When rutile-type TiO₂ with 1 substitutional Sr on the Ti sublattice and 1 vacancy on the O sublattice per 8-formula-unit cell (lowest in energy of the arrangements tried, relaxed to σij = 0, Cm space group, indexed on the ideal rutile cell with a ≤ b) is calculated with r2SCAN+rVV10 (remark: not checked against measurements), the cell parameter a is 4.918 Å, the lattice constant b is 4.918 Å, the lattice parameter c is 3.004 Å, the formula-unit volume is 35.78 Å3 and the maximum absolute deviation of the lattice angles α, β, γ from 90° is 9.8 deg. When delta-Ni₂Al₃ is calculated with r2SCAN meta-GGA, the a-axis lattice constant is 4.006 Å and the lattice parameter c is 4.866 Å. In experiments on Ni2Al3 (P-3m1), a = 4.036, c = 4.901 Å (hexagonal). We ran DFT-LDA on w-AlN:Er with Er at 16.7% of cation sites (no applied stress, one SQS realization with cell contents Al₄₀Er₈N₄₈) (remark: not checked against measurements) and found that its unit-cell parameter a is 3.199 Å and its lattice constant c is 5.024 Å. When delta-Ni₃Sb (in the setting with a < b) is calculated with DFT (PBEsol), the a-axis lattice constant is 4.220 Å, the lattice constant b is 5.2511 Å and the lattice parameter c is 4.4795 Å. In experiments on it, a = 4.301, b = 5.35, c = 4.526 Å (diffraction, on the paper's own axes). We ran r2SCAN meta-GGA on NaPd₃O₄ (Pm-3n) and found that its a-axis lattice constant is 5.666 Å. In experiments on it, a = 5.648 Å (cubic NaPt3O4 type, powder, diffraction). We ran r2SCAN meta-GGA on ferroelectric orthorhombic (Pca2_1) HfO₂ with 1.56% uncompensated oxygen vacancies (per O site) ((111)-oriented film, -2% biaxial strain, Hf₃₂O₆₃ supercell) (remark: not checked against measurements) and found that its unit-cell parameter a is 5.194 Å, its b is 4.993 Å and its lattice constant c is 5.020 Å. When GaN, layered hexagonal, buckling suppressed by constraint, Er dopant on 8.33% of cation sites (no applied stress, one SQS realization with cell contents Ga₄₄Er₄N₄₈) is calculated with DFT (PBEsol) (remark: not checked against measurements), the unit-cell parameter a is 3.367 Å and the lattice constant c is 4.706 Å. We ran DFT-LDA on (Al, Ta) co-doped rutile TiO₂ with 1 Al and 1 Ta on Ti sites in 8 formula units (lowest-energy config. found, fully strained (101) epi film on SnO₂, SG P1, ideal rutile a, b, c axes) (remark: not checked against measurements; for one orientation of the dopants) and found that its cell parameter a is 4.709 Å, its lattice constant b is 4.725 Å, its lattice parameter c is 2.907 Å, its formula-unit volume is 32.26 Å3 and its maximum absolute deviation of the lattice angles α, β, γ from 90° is 4.0 deg. We ran DFT (PBEsol) on cerium-doped HfO₂ in the polar Pca2_1 phase, Ce on 12.5% of cation sites ((111) film, εxx = εyy = +2%, single SQS cell (Hf₂₈Ce₄O₆₄)) (remark: not checked against measurements) and found that its unit-cell parameter a is 5.310 Å, its b is 5.116 Å and its lattice constant c is 5.136 Å. When cerium-doped HfO₂ in the polar Pca2_1 phase, Ce on 6.25% of cation sites (no applied stress, one SQS realization with cell contents Hf₃₀Ce₂O₆₄) is calculated with DFT-LDA, the unit-cell parameter a is 5.200 Å, the b is 5.006 Å and the lattice constant c is 5.027 Å. When TiO₂ in its rutile form ((110) film strained 50% of the way to the lattice of IrO2, space group Cmm2, the ideal rutile cell's axes a ≤ b) is calculated with r2SCAN+rVV10 (remark: not checked against measurements), the cell parameter a is 4.534 Å, the lattice constant b is 4.534 Å, the lattice parameter c is 3.056 Å, the formula-unit volume is 31.41 Å3 and the maximum absolute deviation of the lattice angles α, β, γ from 90° is 0.1 deg. We ran DFT (PBEsol) on B2 HfRu (Pm-3m) and found that its a-axis lattice constant is 3.209 Å. In experiments on it, a = 3.233 Å (diffraction). We ran DFT (PBEsol) on the 8-formula-unit CaTiO₃ perovskite supercell with 4 La substituted for Ca and 4 Ga for Ti (single stress-free SQS cell, P1, axes apc ≤ bpc ≤ cpc) (remark: not checked against measurements) and found that its cell parameter a is 3.851 Å, its lattice constant b is 3.852 Å, its lattice parameter c is 3.858 Å and its formula-unit volume is 57.24 Å3. We ran DFT (PBEsol) on anatase-phase TiO₂ with 2 Ti replaced by Sc and 2 O replaced by Cl in a cell of 8 formula units (stress-free P1 structure, lowest-energy arrangement identified, parent anatase axes, a ≤ b) (remark: not checked against measurements) and found that its cell parameter a is 3.757 Å, its lattice constant b is 3.831 Å, its lattice parameter c is 12.236 Å, its formula-unit volume is 43.68 Å3 and its maximum absolute deviation of the lattice angles α, β, γ from 90° is 7.1 deg. We ran DFT (PBEsol) on Lu/Ta co-substituted Pca2₁ HfO₂ (Lu on 12.5% of cation sites, Ta on 12.5% of cation sites) (no applied stress, one SQS realization with cell contents Hf₂₄Lu₄Ta₄O₆₄) (remark: not checked against measurements) and found that its unit-cell parameter a is 5.233 Å, its b is 5.024 Å and its lattice constant c is 5.052 Å. We ran RPBE on HfO2 (P21/c) (baddeleyite structure, axes a < b < c, β = 100°) and found that its a-axis lattice constant is 5.199 Å, its lattice constant b is 5.238 Å, its lattice parameter c is 5.393 Å and its interaxial angle β is 99.74 deg. We ran DFT (PBEsol) on rutile TiO2 with 2 Al for Ti and 1 O vacancy in 8 formula units (lowest arrangement found, (100) film clamped to the lattice of RuO2, space group P1, the ideal rutile cell's axes) (remark: not checked against measurements; functionals give different space groups) and found that its cell parameter a is 4.481 Å, its lattice constant b is 4.467 Å, its lattice parameter c is 3.094 Å, its formula-unit volume is 30.95 Å3 and its maximum absolute deviation of the lattice angles α, β, γ from 90° is 1.8 deg. We ran DFT-LDA on rutile-phase TiO₂ with 1 substitutional Zr on the Ti sublattice per 8-formula-unit supercell ((101) epi layer, fully strained to MoO₂, sp. gr. P1, a, b, c directions of the ideal rutile cell) (remark: not checked against measurements; for one orientation of the dopants) and found that its cell parameter a is 4.595 Å, its lattice constant b is 4.814 Å, its lattice parameter c is 2.937 Å, its formula-unit volume is 32.45 Å3 and its maximum absolute deviation of the lattice angles α, β, γ from 90° is 2.2 deg. When w-AlN:B with B at 20.8% of cation sites (no applied stress, one SQS realization with cell contents Al₃₈B₁₀N₄₈) is calculated with HSE06 hybrid DFT (remark: not checked against measurements), the unit-cell parameter a is 2.994 Å and the lattice constant c is 4.803 Å. When Ca-Zr codoped zincblende AlN with 4.17% and 4.17% of the cations replaced, respectively (no applied stress, one SQS realization with cell contents Al₄₄Ca₂Zr₂N₄₈) is calculated with r2SCAN meta-GGA (remark: not checked against measurements), the unit-cell parameter a is 4.432 Å. We ran DFT-LDA on zinc-blende-type Al₀.₇₅Sc₀.₂₅N alloyed with La at a cation fraction of 4.17% (no applied stress, one SQS realization with cell contents Al₃₄Sc₁₂La₂N₄₈) (remark: not checked against measurements) and found that its unit-cell parameter a is 4.504 Å. We ran r2SCAN meta-GGA on ZrRu3C (Pm-3m) and found that its a-axis lattice constant is 4.072 Å. We ran r2SCAN meta-GGA on Mg2TiIr5B2 (P4/mbm) and found that its a-axis lattice constant is 9.461 Å and its lattice parameter c is 2.945 Å. We ran DFT-LDA on the perovskite phase of CaZrO₃ ((110)-oriented film under -2% biaxial strain, Pnma phase, pseudocubic axes with a ≤ b) (remark: not checked against measurements) and found that its cell parameter a is 3.967 Å, its lattice constant b is 3.967 Å, its lattice parameter c is 3.875 Å, its formula-unit volume is 60.93 Å3, its average cation–anion–cation bond angle between linked octahedra is 143.4 deg and its maximum absolute deviation of the lattice angles α, β, γ from 90° is 2.6 deg.